| Compound | Space group | System | experiment | Functional | Remark | Result |
|---|---|---|---|---|---|---|
| normal spinel MgAl2O4 | - | - | formation enthalpy -2299.1 kJ/mol (spinel, 298.15 K, about 15% inversion) | DFT (LDA) | doubtful: it includes the strain energy of another functional's geometry | formation enthalpy -3.51 eV per atom |
| orthorhombic InCuOTe | Pmm2 | at a pressure of 2 GPa | - | DFT-PBEsol | - | cell parameter a 3.811 Å; unit cell dimension b 3.979 Å; lattice parameter c 5.232 Å; density 6.739 g/cm3; average nearest-neighbor distance 2.216 Å; shortest bond length from Te to its first coordination sphere 2.515 Å |
| hexagonal WS2 | P6_3/mmc | +3% biaxial strain in (0001), no Poisson relaxation | - | PBE+D3(BJ) | - | average nearest-neighbor distance 2.429 Å; shortest bond length from W to its first coordination sphere 2.429 Å; longest W–X distance (X = first-shell neighbor) 2.429 Å |
| rhombohedral PbCdSSe | R3m | - | - | DFT-PBEsol | - | bulk modulus B 67 GPa |
| cubic perovskite CsPbCl3 | - | ε_biax = +0.8% in the (111) plane | unstrained CsPbCl3 (Pm-3m): volume 35.22 Å³/atom (diffraction) | DFT-PBE | - | V/N 36.9 Å³/atom |
| trigonal InB2Sb3 | P3m1 | at a pressure of 1.5 GPa | - | DFT-PBEsol | - | V/N 21.8 Å³/atom |
| monoclinic SrPbZrHfO6 | Pm | - | - | PW91 | - | calculated bandgap energy 3.32 eV |
| rhombohedral In2S3 | R-3m | cell parameters taken from Sb2S3 | - | DFT (LDA) | - | elastic stiffness c33 11.50 GPa; elastic stiffness c44 11.24 GPa; Hill-averaged Poisson ratio 0.191 |
| SiSn | F-43m | - | - | MS2 | - | electron effective mass 0.27 m0 |
| LiF2 | - | 2D sheet | - | BLYP | doubtful | density of electronic states g(E) within roughly 0.4 eV on either side of the Fermi level 1.370 states/eV per atom |
| orthorhombic Pb2ZrTiO6 | Amm2 | ε_biax = +4.5% in the (001) plane | - | AM05 | - | calculated bandgap energy 2.57 eV |
| monoclinic Zn3CdS2SeTe | Cm | ε_biax = +0.5% in the (001) plane | - | DFT-PBEsol | - | strain energy 0.305 meV/atom; average in-plane stress (tensile positive) 0.514 GPa |
| hexagonal TiHfSi | P6_3/mmc | ε_biax = +1.2% in the (0001) plane | - | DFT-PBEsol | - | strain energy 4.679 meV/atom; average in-plane stress (tensile positive) 3.745 GPa |
| wurtzite AlAs | - | - | AlAs (zincblende, F-43m): smallest direct gap 3.02 eV (300 K) | DFT-HSE06 | - | calculated direct gap Eg,dir 2.545 eV |
| Zr2MoRu3Si3 | Amm2 | +2% uniaxial strain along [100], other dimensions held | - | DFT-PBE | - | density of electronic states g(E) within roughly 0.2 eV on either side of the Fermi level 0.589 states/eV per atom |
| hexagonal BN | P6_3/mmc | ε_biax = +3.6% in the (0001) plane | - | DFT-PBEsol | doubtful | hole eff. mass (directional harmonic avg.) 1.178 m0 |